[DFT (PBEsol)] tetragonal MgTe3 (space group P-421m), (100) slab, 11.7 Å film (remark: doubtful: the cells may differ in a second way, such as a distortion that only some of them made, so their differences needn't come from the stated change): calculated smallest direct gap = 1.040 eV
[PBE+D3(BJ)] monoclinic ZrTiSeS5 (space group Pm), 2D sheet, 2 layers: calculated smallest direct gap = 0.314 eV
[DFT (PBE)] α-Al2O3 (space group R-3c), (0001) surface, 6.5 Å film: calculated smallest direct gap = 5.173 eV [experiment: bulk Al2O3 (α, R-3c): band gap 8.8 eV (direct)]
[hybrid DFT (HSE06)] rhombohedral Al2NP (space group R3m), (11-20) slab, 6.9 Å film: calculated smallest direct gap = 2.233 eV
[HSE06@PBE] tetragonal RhTaO4 (space group I41md), (110) slab, 4.7 Å film: calculated smallest direct gap = 2.839 eV
[DFT (LDA)] trigonal zirconium disulphide (ZrS2) (space group P-3m1), 2D sheet, 5 layers: calculated smallest direct gap = 1.410 eV
[DFT (PBE)] orthorhombic InGa2P3 (space group Imm2), (010) slab, 5.9 Å film: calculated smallest direct gap = 0.821 eV
[HSE03] monoclinic antimony(III) sulfide (Sb2S3) (space group C2/m), 2D sheet, 1 layer: calculated smallest direct gap = 1.776 eV [experiment: bulk Sb2S3 (Pnma): smallest direct gap 1.72 eV (single crystal, optical absorption)]
[DFT (LDA)] GeTe (space group Ibam), sheet, 1 layer (remark: doubtful: the gap is so narrow that the bands may be crossed or inverted): calculated smallest direct gap = 0.593 eV
[rev-vdW-DF2] epsilon-molybdic oxide, 2D sheet, 1 layer: calculated smallest direct gap = 2.542 eV [experiment: MoO3 (orthorhombic alpha-MoO3, Pnma): smallest direct gap 3.2 eV (nanostructure, diffuse reflectance spectroscopy)]
[HSE06@PBE] orthorhombic PAsO4 (space group Pnma), 2D sheet, 2 layers: calculated smallest direct gap = 6.131 eV
[HSEsol] rutile-type silicon(IV) oxide: calculated smallest direct gap = 7.232 eV [experiment: optical gap 8.75 eV (single crystal, 290 K, optical absorption threshold)]
[DFT (PBEsol)] monoclinic Mg4ZnO5 (space group C2/m), (100) slab, 4.3 Å film: calculated smallest direct gap = 0.620 eV
[hybrid DFT (HSE06)] MgTe (space group F-43m), (110) surface, 6.9 Å film: calculated smallest direct gap = 3.125 eV [experiment: bulk MgTe (F-43m): band gap 3.6 eV]
[DFT (PBE)] rhombohedral SnGeSSe (space group R3m): calculated smallest direct gap = 0.372 eV
[DFT (PBEsol)] orthorhombic InAlN2 (space group Pna21), (010) slab, 16.6 Å film: calculated smallest direct gap = 1.344 eV [experiment: Al0.5In0.5N (alloy, wurtzite, P63mc): optical gap 2.56 eV (film, sputtered on sapphire, degenerate n-type 10^20-10^21 cm-3, Burstein-Moss shifted)]
[r2SCAN0+D4] InGa2Al2Sb5 (space group R3m), (11-20) surface, 8.8 Å film: calculated smallest direct gap = 2.447 eV
[hybrid DFT (HSE06)] B1 potassium hydride, (110) slab, 15.9 Å film: calculated smallest direct gap = 3.864 eV
[DFT (PBE)] Al3P2As (space group I-4m2): calculated smallest direct gap = 1.886 eV
[HSE06+D3(BJ)] monoclinic Bi2Sb2Se3Te3 (space group Pm), 2D sheet, 2 layers: calculated smallest direct gap = 0.659 eV
[DFT (PBEsol)] Al3As2Sb (space group I-4m2), (100) surface, 4.2 Å film: calculated smallest direct gap = 1.486 eV
[hybrid DFT (HSE06)] trigonal Sr2PH (space group P3m1), (11-20) slab, 6.6 Å film: calculated smallest direct gap = 1.618 eV
[DFT (PBEsol)] KCdSb (space group P4/nmm), (100) surface, 14.4 Å film: calculated smallest direct gap = 0.394 eV
[hybrid DFT (HSE06)] rhombohedral boron monophosphide (BP) (space group R-3m), (11-20) slab, 9.7 Å film: calculated smallest direct gap = 1.526 eV [experiment: BP (F-43m): smallest direct gap 4.25 eV (film, photo- and electroreflectance)]